Simulation summary

When MgGe₂ZnO₄ (Pmm2) is calculated with r2SCAN+rVV10 (remark: doubtful: it includes the strain energy of another functional's geometry), the ΔHf is -1.47 eV per atom. When Mg5Se4Te (I4/mmm) is calculated with MACE-MPA-0 (machine-learned potential), the polycrystalline shear modulus in the Voigt-Reuss-Hill approximation is 37.11 GPa, the VRH Young's modulus is 91.51 GPa, the elastic constant C11 is 107.3 GPa, the elastic constant C12 is 31.42 GPa, the elastic constant C13 is 32.83 GPa and the elastic constant C33 is 105.5 GPa. We ran LAK on Zr₃Hf₃GeSi₂ (P6̄2m) (remark: doubtful: it includes the strain energy of another functional's geometry) and found that its ΔHf is -0.70 eV per atom. When calcium zirconium nitride (Ca₂Zr₂N₅) (P4/mmm) (at the lattice parameters of Ba₂Zr₂N₅) is calculated with PBEsol, the DOS near EF (about ±0.2 eV) is 0.591 states/eV per atom. When In₅AlN₃As₃ (P3m1) is calculated with PET-OMat-S (machine-learned potential), the volume is 21.3 Å^3/atom. When nickel aluminum germanide (Ni₅Al₄Ge) (P4/mmm) is calculated with PBEsol, the calculated energy gap is 0.00 eV. We ran LDA on zirconium chromium selenide (ZrCrSe₄) (P2/m) (remark: doubtful: it includes the strain energy of another functional's geometry) and found that its ΔHf is -0.79 eV per atom. We ran PBEsol on calcium iron tin carbide (Ca₂Fe₂Sn₂C) (C2/m) and found that its average of the 3 shortest interatomic distances from the Sn site is 2.505 Å. When nickel indium gallium nitride (Ni₆InGaN) (I4̄m2) is calculated with PET-OMat-S (machine-learned potential), the volume is 11.5 Å^3/atom. We ran evGW0@r2SCAN on ordered GaTe₀.₅Se₀.₅ (Ima2) ((001)-plane biaxial strain: -1.5%) and found that its calculated minimum direct energy gap is 0.622 eV. When GaTe0.5Se0.5 (alloy, monoclinic, C2/m) is measured, the band gap is 1.8 eV (nanostructure, photoluminescence). We ran HSE06 on Mg2Zn2SSe3 (P-421m) and found that its calculated minimum direct energy gap is 3.089 eV and its median optical transition energy E_med is 7.157 eV. When Ga2SSe2 (Immm) is calculated with PBEsol, the DOS near EF (about ±0.2 eV) is 0.326 states/eV per atom. When ZrAs₂O₆F₂ (P3̄m1) (-1.2% axial strain in the [0001] direction) is calculated with GW (G₀W₀@HSE06), the calculated energy gap is 7.39 eV. When AgAuZnSiTe₄ (I4̄) is calculated with evGW0@r2SCAN, the calculated energy gap is 0.62 eV. We ran r2SCAN on B₂AsSb (R3m) and found that its volume is 15.9 Å^3/atom. When potassium sodium chloride (KNa₂Cl₃) (P3̄m1) is calculated with r2SCAN, the ΔHf is -2.13 eV per atom. We ran r2SCAN on Mg₃STe₂ (P3m1) and found that its directionally averaged hole effective mass (harmonic mean) is 0.592 mₑ, its polycrystalline shear modulus in the Voigt-Reuss-Hill approximation is 14.91 GPa, its VRH Young's modulus is 40.05 GPa, its elastic constant C11 is 63.55 GPa and its elastic constant C12 is 33.43 GPa. When titanium cobalt germanide (TiCo₅Ge₄) (P4/mmm) is calculated with PBEsol, the DOS near EF (about ±0.2 eV) is 0.844 states/eV per atom, the spin polarization around the Fermi energy is -28.64 % and the largest atomic spin magnetic moment is 0.723 Bohr magnetons. When Ga6InN2As5 (Cm) is calculated with r2SCAN, the volume is 19.6 Å^3/atom. When intermetallic CuCo₂Sn₂ (Pmma) ((100)-plane biaxial strain: -0.8%) is calculated with PBEsol, the volume is 14.7 Å^3/atom. When scandium aluminum silicide (ScAlSi₂) (P3̄m1) is calculated with MACE-MPA-0 (machine-learned potential), the polycrystalline shear modulus in the Voigt-Reuss-Hill approximation is 30.12 GPa, the VRH Young's modulus is 80.82 GPa, the elastic constant C11 is 117.2 GPa, the elastic constant C12 is 71.25 GPa, the elastic constant C13 is 66.03 GPa and the elastic constant C33 is 124.5 GPa. When cesium potassium silver oxide (Cs₂KAg₃O₆) (C2/m) is calculated with BLYP+D3 (remark: doubtful: it includes the strain energy of another functional's geometry), the ΔHf is -0.83 eV per atom. When intermetallic TiWMoCo (Imm2) (-0.5% axial strain in the [010] direction) is calculated with PBEsol+DMFT, the maximum PM-phase persistent d-shell moment is 0.451 Bohr magnetons, the largest instantaneous d-shell magnetic moment is 1.728 Bohr magnetons and the quasiparticle mass enhancement is 1.398. We ran r2SCAN on ruthenium oxide (Ru₄O₅) (Cmcm) and found that its D_calc is 8.501 g/cc, its nearest-neighbor distance averaged over all atoms is 2.017 Å, its a-axis lattice constant is 3.214 Å, its cell parameter along the b axis is 8.927 Å, its unit-cell parameter c is 13.19 Å and its average of the 6 shortest interatomic distances from the Ru site is 2.148 Å.